DFT results

Formula & Space group & System & Method & Result & experiment \\
\hline
monoclinic Ag$_2$Al$_2$S$_3$Se & C2, #5 & - & r²SCAN & formation enthalpy -0.88 eV per atom & - \\
2H-silicon carbide & P6$_3$mc, #186 & -4.5% uniaxial strain along [0001] & SevenNet-0 (machine-learned potential) & V/N 10.2 Å³ per atom & unstrained SiC (P63mc): volume = 10.34 Å³/atom (diffraction) \\
orthorhombic Mn$_6$Al$_2$GaSi$_3$ & Immm, #71 & - & GGA-PBEsol & DOS near E$_F$ (about ±0.4 eV) 0.620 states/eV per atom; near-E$_F$ spin polarization -42.39 %; VRH shear modulus G 78.92 GPa; Hill Young's modulus E$_H$ 206.1 GPa; max. Γ phonon freq. (computed cell) 381.5 1/cm; maximum local spin moment 2.033 μ_B & - \\
Y2Co4AlGa3 & Amm2 & - & r2SCAN+rVV10 & V/N 15.8 Å³ per atom & - \\